Computed values

## IrLiTe2 (P-3m1), strained +6.75% in shear between [11-20] and [1-100]
BLYP results
energy relative to the unstrained cell: 14.74 meV/atom
shear stress: 2.913 GPa

## SnSi3 (R3m)
PBEsol results
volume: 23.3 Å³ per atom

## Fe5Pt (Cmmm)
LDA results
net moment: 2.26 μB per atom

## ordered Sn0.5Ge0.5Se2 (Cmmm)
vdW-DF3-opt2 results
density of states within about 0.2 eV of the Fermi level: 0.499 states/eV per atom

## HfVW (P3m1)
WC results
density of states within about 0.2 eV of the Fermi level: 1.164 states/eV per atom
mean Fermi velocity: 2.872 10⁵ m/s

## P (phosphorus) (P2/m), +1% strain along [010], no Poisson relaxation
HSE06+D3(BJ) results
remark: without LO-TO splitting
top optical phonon: 492 cm⁻¹
measured: unstrained P (orthorhombic A17 black phosphorus, Cmce): highest zone-centre phonon 467 cm⁻¹ (Raman)

## CsPZn (P63/mmc)
PBEsol results
remark: doubtful
mean electronic relative permittivity: 8.778
long-wavelength refractive index (mean over directions): 2.963

## Pd2AuAgSn (P3m1)
optB88-vdW results
density of states within about 0.2 eV of the Fermi level: 0.439 states/eV per atom

## PbSe2Sr (C2/m), at the lattice parameters of SrSnSe2
r2SCAN0 results
theoretical smallest direct gap: 2.179 eV

## LiO4Rb2Tc (I-4)
r2SCAN results
remark: doubtful
mean electronic relative permittivity: 3.849
long-wavelength refractive index (mean over directions): 1.962

## Mo3N2 (R-3m)
PBEsol results
energy of formation: -0.51 eV per atom

## GaPdRhZn (P4mm)
PET-OMat-S (machine-learned potential) results
lowest optical phonon at the zone centre (negative if imaginary): 103.8 cm⁻¹

## CdMg3STe3 (R3m)
PBEsol results
bulk modulus: 41 GPa

## MnSTe (F-43m)
PBEsol results
volume: 18.4 Å³ per atom

## ordered In0.5Al0.5N (R-3m)
PBEsol results
lowest optical phonon at the zone centre (negative if imaginary): 184.7 cm⁻¹
mean lattice thermal conductivity at 300 K: 12.57 W/(m K)
lattice thermal conductivity across the c axis at 300 K: 12.49 W/(m K)
lattice thermal conductivity along the c axis at 300 K: 12.72 W/(m K)
mean lattice thermal conductivity at 300 K with a single isotope of each element: 12.58 W/(m K)

## S7SeSn3Zr (P3m1)
DD-RSH-CAM results
theoretical band gap: 1.72 eV